* antifluorite rubidium sulfide (space group #225), under 4 GPa: PET-MAD-S 1.6+D3(BJ) (machine-learned potential) average lattice thermal conductivity at 300 K 4.914 W/(m K), average κL at 300 K (isotopically pure) 4.960 W/(m K)
* rhombohedral aluminum carbide: PET-OMat-S (machine-learned potential) average lattice thermal conductivity at 300 K 22.35 W/(m K), phonon thermal conductivity perpendicular to the c-axis at 300 K 23.94 W/(m K), c-axis lattice thermal conductivity at 300 K 19.18 W/(m K), average κL at 300 K (isotopically pure) 22.39 W/(m K)
* defect chalcopyrite cadmium thioaluminate (space group #82): PET-OMat-S (machine-learned potential) average lattice thermal conductivity at 300 K 6.161 W/(m K), phonon thermal conductivity perpendicular to the c-axis at 300 K 6.167 W/(m K), c-axis lattice thermal conductivity at 300 K 6.147 W/(m K), average κL at 300 K (isotopically pure) 6.281 W/(m K)
* Ca2ZnN2 (space group #139), biaxially strained by +1.6% in the (001) plane: PET-MAD-S 1.6 (machine-learned potential) average lattice thermal conductivity at 300 K 7.580 W/(m K), phonon thermal conductivity perpendicular to the c-axis at 300 K 7.446 W/(m K), c-axis lattice thermal conductivity at 300 K 7.848 W/(m K), average κL at 300 K (isotopically pure) 7.874 W/(m K)
* AlBN2 (space group #26): PET-OMat-S (machine-learned potential) average lattice thermal conductivity at 300 K 51.92 W/(m K), average κL at 300 K (isotopically pure) 52.72 W/(m K)
* AlSb (space group F-43m): PBEsol average lattice thermal conductivity at 300 K 39.24 W/(m K), average κL at 300 K (isotopically pure) 40.12 W/(m K); vs lab value: thermal conductivity 60 W/(m K) (sphalerite, 300 K)
* CaF2 (space group Fm-3m): PET-MAD-S 1.6+D3(BJ) (machine-learned potential) average lattice thermal conductivity at 300 K 9.544 W/(m K), average κL at 300 K (isotopically pure) 9.591 W/(m K); vs lab value: thermal conductivity 9.71 W/(m K) (cubic, single crystal, 309 K)
* TiNiGe half-Heusler, under 6 GPa: PET-OMat-S (machine-learned potential) average lattice thermal conductivity at 300 K 23.47 W/(m K), average κL at 300 K (isotopically pure) 25.75 W/(m K)
* normal spinel magnesium aluminate: PET-OMat-S (machine-learned potential) average lattice thermal conductivity at 300 K 29.09 W/(m K), average κL at 300 K (isotopically pure) 29.47 W/(m K); vs lab value: thermal conductivity 15.1 W/(m K) (spinel, ceramic)
* CaCN2 (calcium cyanamide) (space group #166), [0001] axis strained uniaxially by +3%: PET-OMat-S (machine-learned potential) average lattice thermal conductivity at 300 K 13.13 W/(m K), phonon thermal conductivity perpendicular to the c-axis at 300 K 12.57 W/(m K), c-axis lattice thermal conductivity at 300 K 14.26 W/(m K), average κL at 300 K (isotopically pure) 13.34 W/(m K)
* zinc-blende CdTe (space group F-43m): PET-OMat-S+D3(BJ) (machine-learned potential) average lattice thermal conductivity at 300 K 5.000 W/(m K), average κL at 300 K (isotopically pure) 5.111 W/(m K); vs lab value: thermal conductivity 6.28 W/(m K)
* InGaN2 (space group #160): PET-OMat-S (machine-learned potential) average lattice thermal conductivity at 300 K 64.76 W/(m K), phonon thermal conductivity perpendicular to the c-axis at 300 K 66.89 W/(m K), c-axis lattice thermal conductivity at 300 K 60.50 W/(m K), average κL at 300 K (isotopically pure) 67.75 W/(m K)
* antifluorite Na2S (space group Fm-3m): PET-OMat-S (machine-learned potential) average lattice thermal conductivity at 300 K 4.544 W/(m K), average κL at 300 K (isotopically pure) 4.553 W/(m K)
* InAl2P2As (space group I-4m2), -1.5% biaxial strain in the (001) plane: PET-OMAD-S (machine-learned potential) average lattice thermal conductivity at 300 K 22.90 W/(m K), phonon thermal conductivity perpendicular to the c-axis at 300 K 26.14 W/(m K), average κL at 300 K (isotopically pure) 22.94 W/(m K)
* LaOCl (lanthanum oxychloride) (space group #129), under 3 GPa: PET-MAD-S 1.6 (machine-learned potential) average lattice thermal conductivity at 300 K 8.038 W/(m K), phonon thermal conductivity perpendicular to the c-axis at 300 K 10.39 W/(m K), c-axis lattice thermal conductivity at 300 K 3.341 W/(m K), average κL at 300 K (isotopically pure) 8.145 W/(m K)
* Zn4Se3O (space group #215): PBEsol average lattice thermal conductivity at 300 K 7.274 W/(m K), average κL at 300 K (isotopically pure) 7.526 W/(m K)
* ScAlN2 (space group #115), biaxially strained by +0.75% in the (100) plane: PET-OMat-S (machine-learned potential) average lattice thermal conductivity at 300 K 85.13 W/(m K), phonon thermal conductivity perpendicular to the c-axis at 300 K 95.51 W/(m K), c-axis lattice thermal conductivity at 300 K 64.38 W/(m K), average κL at 300 K (isotopically pure) 85.20 W/(m K)
* zinc-blende beryllium selenide, [111] axis strained uniaxially by -1.5%: PET-OMAD-S+D3(BJ) (machine-learned potential) average lattice thermal conductivity at 300 K 122.5 W/(m K), phonon thermal conductivity perpendicular to the c-axis at 300 K 122.0 W/(m K), c-axis lattice thermal conductivity at 300 K 123.7 W/(m K), average κL at 300 K (isotopically pure) 260.4 W/(m K)
* SiSe2 (space group I-42d): PBEsol (remark: doubtful) average lattice thermal conductivity at 300 K 4.673 W/(m K), phonon thermal conductivity perpendicular to the c-axis at 300 K 4.354 W/(m K), c-axis lattice thermal conductivity at 300 K 5.312 W/(m K), average κL at 300 K (isotopically pure) 4.869 W/(m K)
* Mg3Sb2 (magnesium antimonide) (space group #164), under 2 GPa: PET-MAD-S 1.6 (machine-learned potential) average lattice thermal conductivity at 300 K 2.107 W/(m K), phonon thermal conductivity perpendicular to the c-axis at 300 K 1.937 W/(m K), c-axis lattice thermal conductivity at 300 K 2.449 W/(m K), average κL at 300 K (isotopically pure) 2.126 W/(m K); vs lab value: Mg3Sb2 (P-3m1): thermal conductivity 1.4 W/(m K) (300 K, lattice part, p-type, approximate); Mg3Sb2 (P-3m1) at ambient pressure: thermal conductivity 2.08 W/(m K) (295 K), thermal conductivity 1.55 W/(m K) (single crystal, in the basal plane, steady state below 300 K)
* rock-salt BaS (space group Fm-3m), at 6 GPa: PET-OMAD-S (machine-learned potential) average lattice thermal conductivity at 300 K 11.91 W/(m K), average κL at 300 K (isotopically pure) 12.02 W/(m K)
* LiBeAs (space group #129): PET-OMat-S (machine-learned potential) average lattice thermal conductivity at 300 K 7.747 W/(m K), phonon thermal conductivity perpendicular to the c-axis at 300 K 9.535 W/(m K), c-axis lattice thermal conductivity at 300 K 4.170 W/(m K), average κL at 300 K (isotopically pure) 7.761 W/(m K)
* rock-salt barium selenide (space group #225), [111] axis strained uniaxially by -2%: PET-OMat-S (machine-learned potential) average lattice thermal conductivity at 300 K 6.790 W/(m K), phonon thermal conductivity perpendicular to the c-axis at 300 K 6.747 W/(m K), c-axis lattice thermal conductivity at 300 K 6.878 W/(m K), average κL at 300 K (isotopically pure) 6.932 W/(m K)
* BeZn2S3 (space group #156), biaxially strained by +1% in the (10-10) plane: PET-OMat-S+D3(BJ) (machine-learned potential) average lattice thermal conductivity at 300 K 20.09 W/(m K), phonon thermal conductivity perpendicular to the c-axis at 300 K 21.31 W/(m K), c-axis lattice thermal conductivity at 300 K 17.65 W/(m K), average κL at 300 K (isotopically pure) 21.26 W/(m K)
* frankdicksonite (barium fluoride), [001] axis strained uniaxially by +1.2%: PET-OMat-S+D3(BJ) (machine-learned potential) average lattice thermal conductivity at 300 K 6.374 W/(m K), phonon thermal conductivity perpendicular to the c-axis at 300 K 6.291 W/(m K), c-axis lattice thermal conductivity at 300 K 6.541 W/(m K), average κL at 300 K (isotopically pure) 6.389 W/(m K); vs lab value: unstrained BaF2 (Fm-3m): thermal conductivity 0.109 W/(cm K) (single crystal, 305 K)
* cubic gallium arsenide: PBEsol average lattice thermal conductivity at 300 K 36.42 W/(m K), average κL at 300 K (isotopically pure) 37.17 W/(m K); vs lab value: thermal conductivity 44 W/(m K) (zincblende, 298 K)
* hawleyite (cadmium sulphide), biaxially strained by +1.5% in the (001) plane: PET-OMAD-S (machine-learned potential) (remark: doubtful) average lattice thermal conductivity at 300 K 17.94 W/(m K), phonon thermal conductivity perpendicular to the c-axis at 300 K 18.37 W/(m K), c-axis lattice thermal conductivity at 300 K 17.08 W/(m K), average κL at 300 K (isotopically pure) 18.94 W/(m K); vs lab value: unstrained CdS (greenockite, P63mc): thermal conductivity 14 W/(m K) (in the basal plane), thermal conductivity 16 W/(m K) (along c); unstrained CdS (phase not stated): thermal conductivity 0.16 W/(cm K) (300 K, lattice part)
* Al2BAs3 (space group #119): PET-MAD-S 1.6 (machine-learned potential) average lattice thermal conductivity at 300 K 59.98 W/(m K), phonon thermal conductivity perpendicular to the c-axis at 300 K 67.42 W/(m K), average κL at 300 K (isotopically pure) 60.51 W/(m K)
* AlBAs2 (space group #115): PET-OMAD-S (machine-learned potential) average lattice thermal conductivity at 300 K 77.68 W/(m K), phonon thermal conductivity perpendicular to the c-axis at 300 K 84.13 W/(m K), c-axis lattice thermal conductivity at 300 K 64.78 W/(m K), average κL at 300 K (isotopically pure) 78.79 W/(m K)
* Zn2SeTe (space group P-4m2): PET-MAD-S 1.6 (machine-learned potential) average lattice thermal conductivity at 300 K 15.63 W/(m K), phonon thermal conductivity perpendicular to the c-axis at 300 K 15.66 W/(m K), c-axis lattice thermal conductivity at 300 K 15.57 W/(m K), average κL at 300 K (isotopically pure) 16.34 W/(m K)
* GaBP2 (space group #156), under 3 GPa: PET-MAD-S 1.6 (machine-learned potential) average lattice thermal conductivity at 300 K 72.67 W/(m K), phonon thermal conductivity perpendicular to the c-axis at 300 K 75.83 W/(m K), c-axis lattice thermal conductivity at 300 K 66.35 W/(m K), average κL at 300 K (isotopically pure) 78.52 W/(m K)
* Al2AsP (space group #115): PET-OMat-S+D3(BJ) (machine-learned potential) average lattice thermal conductivity at 300 K 55.01 W/(m K), phonon thermal conductivity perpendicular to the c-axis at 300 K 58.12 W/(m K), c-axis lattice thermal conductivity at 300 K 48.80 W/(m K), average κL at 300 K (isotopically pure) 55.01 W/(m K)